fluorite CeO2 by r²SCAN -> modulus of rigidity 78 GPa, Young's modulus 206 GPa [experimental value: shear modulus 82.7 GPa (cubic fluorite, ceramic, ultrasonic shear sound speed and XRD density), Young's modulus 249 GPa (fluorite, polycrystal, 298 K)]
Na4Ba2O(PO4)2 [#139] by HSE -> computed min. direct gap 4.84 eV
melilite-type Ba2MgGe2O7 by r²SCAN -> density ρ 4.72 g cm⁻³, energy relative to competing phases -17 meV per atom, cohesion energy 5.39 eV/atom
LiMn2AsTe [#129] by r2SCAN+rVV10 -> largest site-resolved magnetic moment 4.05 Bohr magnetons, magnetic polarization J 0.00 T, magnetic energy difference ΔE = E_other − EFM (lowest-energy other order) -404 meV per magnetic atom
barium cerium oxide BaCeO3 [#74] by derived from the RPA on formation and cohesion (on PBEsol's orbitals) -> RPA formation energy per O atom -5.62 eV
bismuth beryllium chloride BiBeCl5 [#2] by r2SCAN+rVV10 -> computed energy gap 4.1 eV
NbIBr3 [#2] by r²SCAN -> total magnetic moment per atom 0.0 μB per atom
U3ON2 [#12] by r²SCAN -> density ρ 14.32 g cm⁻³, energy relative to competing phases 33 meV per atom, cohesion energy 6.70 eV/atom, DOS at the Fermi level 0.71 per eV per atom
KAgCuO4 [C2/m] by r²SCAN -> total magnetic moment per atom 0.1 μB per atom
Li2ZnSiO4 [#36] by r²SCAN -> E_form -2.5 eV/atom
lithium vanadium chloride LiVCl3 [#12] by r2SCAN+U+rVV10 -> density ρ 2.77 g cm⁻³, energy relative to competing phases 29 meV per atom
RbMnF5 [P4/mmm] by r2SCAN+U -> largest site-resolved magnetic moment 2.44 Bohr magnetons, magnetic polarization J 0.00 T, magnetic energy difference ΔE = E_other − EFM (lowest-energy other order) -8 meV per magnetic atom
TiOs3SiB [#189] by r²SCAN -> average volume per atom 13 Å³ per atom
iron vanadium oxide FeVO3 [#33] by r2SCAN+U -> E_form -2.0 eV/atom
calcium ruthenium hydride Ca2RuH4 [#63] by r2SCANh -> average volume per atom 13 Å³ per atom
2H-PbI2 [P-3m1] by vdW-DF-cx -> average volume per atom 42 Å³ per atom [experimental value: volume 41.79 Å³/atom (diffraction)]
TiCrH4 [R-3m] by r²SCAN -> total magnetic moment per atom 0.0 μB per atom
SrLaCuFeO5 [Cc] by r2SCAN+U -> total magnetic moment per atom 0.0 μB per atom
potassium platinum selenide K4PtSe5 [#51], spin polarisation off by r2SCAN+rVV10 -> density ρ 4.51 g cm⁻³, cohesion energy 3.31 eV/atom
vanadium rhenium oxide VReO6 [#7] by r2SCAN+rVV10 -> density ρ 5.66 g cm⁻³, energy relative to competing phases 43 meV per atom, cohesion energy 5.73 eV/atom
NaNi2GeO6 [C2/m], compare: mixture by PBE against the same mixture -> E(compound) − E(competing-phase mixture) in DFT-PBE -14 meV per atom
barium scandium osmium oxide Ba2ScOsO6 [#139] by r²SCAN -> total magnetic moment per atom 0.0 μB per atom
silver magnesium rhodium bromide AgMgRhBr6 [#43] by HSE -> computed min. direct gap 2.57 eV
vanadium fluoride V5F12 [#12] by r2SCAN+U (remark: the magnetic order is undecided) -> total magnetic moment per atom 0.8 μB per atom
titanium ruthenium osmium germanide Ti2RuOs3Ge2 [#224] by r²SCAN -> total magnetic moment per atom 0.0 μB per atom
barium ruthenium oxide Ba2RuO5 [#123] by r²SCAN -> E_form -2.1 eV/atom
chromium fluoride CrF2 [#15] by r2SCAN+U -> total magnetic moment per atom 0.0 μB per atom
potassium zinc antimonide KZnSb [#194] by r²SCAN -> average volume per atom 31 Å³ per atom [experimental value: volume 31.24 Å³/atom (diffraction)]
Ba3ZrSb2As3 [#193] by r²SCAN -> total magnetic moment per atom 0.1 μB per atom
Sr2ZnO2I2 [#64] by HSE -> computed min. direct gap 3.66 eV
lithium strontium gold phosphide LiSr2AuP2 [#51] by r2SCAN+rVV10 -> E_form -1.1 eV/atom
cesium gold phosphide Cs5AuP2 [#166] by r2SCAN+rVV10 -> E_form -0.5 eV/atom